GGA-PBE run on K1 O3 Sb1 (space group R-3, no. 148) finished: a = 5.480 angstrom, unit-cell parameter c = 18.59 angstrom, density ρ = 4.304 g/cm^3, ⟨d_NN⟩ = 2.146 angstrom; vs experiment: a = 5.361, c = 18.211 Å (diffraction)
r²SCAN run on As1 B1 Ga1 P1 (space group P3m1, no. 156), -2.4% biaxial strain in the (0001) plane finished: a = 3.497 angstrom, unit-cell parameter c = 6.118 angstrom, density ρ = 4.779 g/cm^3, ⟨d_NN⟩ = 2.143 angstrom, minimum first-shell distance around P = 2.105 angstrom, maximum distance from P to its first-shell neighbors = 2.330 angstrom
GGA-PBE run on Ni2CuSn (space group F-43m), at 2 GPa finished: a = 5.978 angstrom, density ρ = 9.316 g/cm^3, ⟨d_NN⟩ = 2.589 angstrom, minimum first-shell distance around Ni = 2.589 angstrom, maximum distance from Ni to its first-shell neighbors = 2.589 angstrom, volumetric change = -1.326 %
GGA-PBE run on CaHfTa2O8 (space group P2) finished: a = 4.971 angstrom, unit cell dimension b = 5.845 angstrom, unit-cell parameter c = 5.266 angstrom, density ρ = 7.696 g/cm^3, ⟨d_NN⟩ = 1.986 angstrom, β (conventional cell) = 92.39 °
r²SCAN run on Au8 Ca3 (space group Im-3m, no. 229) finished: a = 9.955 angstrom, density ρ = 11.42 g/cm^3, ⟨d_NN⟩ = 2.848 angstrom, minimum first-shell distance around Ca = 3.119 angstrom, maximum distance from Ca to its first-shell neighbors = 3.548 angstrom
GGA-PBEsol run on Co5 Fe2 Ni1 (space group P4/mmm, no. 123), -2% uniaxial strain along [001] finished: a = 2.463 angstrom, unit-cell parameter c = 13.85 angstrom, density ρ = 9.191 g/cm^3, ⟨d_NN⟩ = 2.440 angstrom, minimum first-shell distance around Ni = 2.439 angstrom, maximum distance from Ni to its first-shell neighbors = 2.463 angstrom
GGA-PBEsol run on Al1 La2 O6 Sc1 (space group R-3, no. 148), -1.6% biaxial strain in the (0001) plane finished: a = 5.467 angstrom, unit-cell parameter c = 13.52 angstrom, density ρ = 6.345 g/cm^3, ⟨d_NN⟩ = 2.006 angstrom, minimum first-shell distance around O = 1.893 angstrom, maximum distance from O to its first-shell neighbors = 2.050 angstrom
GGA-PBEsol run on As4 Ga3 In3 P2 (space group Cm, no. 8) finished: a = 17.91 angstrom, unit cell dimension b = 4.102 angstrom, unit-cell parameter c = 8.230 angstrom, density ρ = 5.170 g/cm^3, ⟨d_NN⟩ = 2.456 angstrom, β (conventional cell) = 103.5 °
GGA-PBEsol run on Hf1 Se4 V1 (space group Cmmm, no. 65) finished: a = 8.656 angstrom, unit cell dimension b = 8.778 angstrom, unit-cell parameter c = 3.620 angstrom, density ρ = 6.584 g/cm^3, ⟨d_NN⟩ = 2.502 angstrom
GGA-PBEsol run on Hf2 O8 Si1 Zr1 (space group I-4m2, no. 119) finished: a = 6.723 angstrom, unit-cell parameter c = 6.382 angstrom, density ρ = 6.957 g/cm^3, ⟨d_NN⟩ = 1.842 angstrom, minimum first-shell distance around O = 1.656 angstrom
GGA-PBE run on Mg3Nd3Y7Cr (space group P63/mmc) finished: a = 9.751 angstrom, unit-cell parameter c = 10.24 angstrom
GGA-PBEsol run on oP10-FeB4, +1.5% biaxial strain in the (010) plane finished: a = 4.536 angstrom, unit cell dimension b = 5.235 angstrom, unit-cell parameter c = 3.037 angstrom, density ρ = 4.564 g/cm^3, ⟨d_NN⟩ = 1.760 angstrom, minimum first-shell distance around B = 1.700 angstrom; vs experiment: FeB4 (Pnnm): a = 4.579, b = 5.298, c = 2.999 Å (diffraction, on the paper's own axes)
PBE+D3(BJ) run on Nb1 S1 Se3 W1 (space group P3m1, no. 156), -0.5% biaxial strain in the (0001) plane finished: a = 3.294 angstrom, unit-cell parameter c = 12.53 angstrom, density ρ = 7.698 g/cm^3, ⟨d_NN⟩ = 2.519 angstrom, minimum first-shell distance around Se = 2.548 angstrom, maximum distance from Se to its first-shell neighbors = 2.572 angstrom
r2SCAN+rVV10 run on α-GeSe (space group Pnma, no. 62), +1.5% uniaxial strain along [001] finished: a = 10.99 angstrom, unit cell dimension b = 3.783 angstrom, unit-cell parameter c = 4.603 angstrom, density ρ = 5.264 g/cm^3, ⟨d_NN⟩ = 2.558 angstrom, minimum first-shell distance around Se = 2.558 angstrom; vs experiment: GeSe (orthorhombic black-phosphorus-like, Pnma): a = 10.82, c = 4.403 Å (Pnma setting, X-ray diffraction, on the paper's own axes); unstrained GeSe (orthorhombic, Pnma): density 5.56 g/cm³
DFT-LDA run on Br3 Cl3 Cs2 Ge2 (space group Cm, no. 8) finished: a = 7.491 angstrom, unit cell dimension b = 7.481 angstrom, unit-cell parameter c = 10.55 angstrom, density ρ = 4.253 g/cm^3, ⟨d_NN⟩ = 2.750 angstrom, β (conventional cell) = 90.02 °
GGA-PBEsol run on Ge7 Sn1 (space group Amm2, no. 38) finished: a = 4.099 angstrom, unit cell dimension b = 8.196 angstrom, unit-cell parameter c = 11.61 angstrom, density ρ = 5.341 g/cm^3, ⟨d_NN⟩ = 2.484 angstrom, minimum first-shell distance around Sn = 2.575 angstrom
GGA-PBEsol run on Hf2ZrTiO8 (space group Pm) finished: a = 5.708 angstrom, unit cell dimension b = 3.398 angstrom, unit-cell parameter c = 7.290 angstrom, density ρ = 7.790 g/cm^3, ⟨d_NN⟩ = 2.021 angstrom, β (conventional cell) = 109.8 °
GGA-PBE run on Mn3 Ni3 P2 Sb1 (space group P-6, no. 174), +2.4% biaxial strain in the (0001) plane finished: a = 6.271 angstrom, unit-cell parameter c = 3.414 angstrom, density ρ = 7.493 g/cm^3, ⟨d_NN⟩ = 2.357 angstrom, minimum first-shell distance around Sb = 2.462 angstrom, maximum distance from Sb to its first-shell neighbors = 2.764 angstrom
GGA-PBE run on Ag2 F5 Li1 Na2 (space group Imm2, no. 44), at 3 GPa finished: a = 3.149 angstrom, unit cell dimension b = 4.751 angstrom, unit-cell parameter c = 17.07 angstrom, density ρ = 4.729 g/cm^3, ⟨d_NN⟩ = 2.242 angstrom, minimum first-shell distance around F = 2.004 angstrom
GGA-PBE run on Bi2 S6 Ti1 (space group Fdd2, no. 43), -0.75% biaxial strain in the (001) plane finished: a = 7.316 angstrom, unit cell dimension b = 16.86 angstrom, unit-cell parameter c = 20.64 angstrom, density ρ = 3.435 g/cm^3, ⟨d_NN⟩ = 2.248 angstrom, minimum first-shell distance around Bi = 2.507 angstrom
GGA-PBE run on Ni8 P2 Tm1 (space group C2/m, no. 12) finished: a = 10.72 angstrom, unit cell dimension b = 3.665 angstrom, unit-cell parameter c = 8.512 angstrom, β (conventional cell) = 127.0 °
GGA-PBEsol run on C1 P4 Zr4 (space group I4/mmm, no. 139), +0.75% biaxial strain in the (001) plane finished: a = 4.620 angstrom, unit-cell parameter c = 19.99 angstrom, density ρ = 3.898 g/cm^3, ⟨d_NN⟩ = 2.445 angstrom, minimum first-shell distance around Zr = 2.310 angstrom, maximum distance from Zr to its first-shell neighbors = 2.527 angstrom
GGA-PBEsol run on Bi2 Cs3 (space group C2/c, no. 15), +1% uniaxial strain along [100] finished: a = 10.01 angstrom, unit cell dimension b = 10.29 angstrom, unit-cell parameter c = 10.00 angstrom, density ρ = 5.446 g/cm^3, ⟨d_NN⟩ = 3.501 angstrom, minimum first-shell distance around Bi = 2.940 angstrom; vs experiment: Bi2 Cs3 (C2/c): a = 10.078, b = 10.321, c = 10.145 Å (on the paper's own axes)
r²SCAN run on AgCu2Sn (space group P-6m2), +0.8% biaxial strain in the (0001) plane finished: a = 4.150 angstrom, unit-cell parameter c = 4.810 angstrom, density ρ = 8.186 g/cm^3, ⟨d_NN⟩ = 2.541 angstrom, minimum first-shell distance around Cu = 2.400 angstrom, maximum distance from Cu to its first-shell neighbors = 2.682 angstrom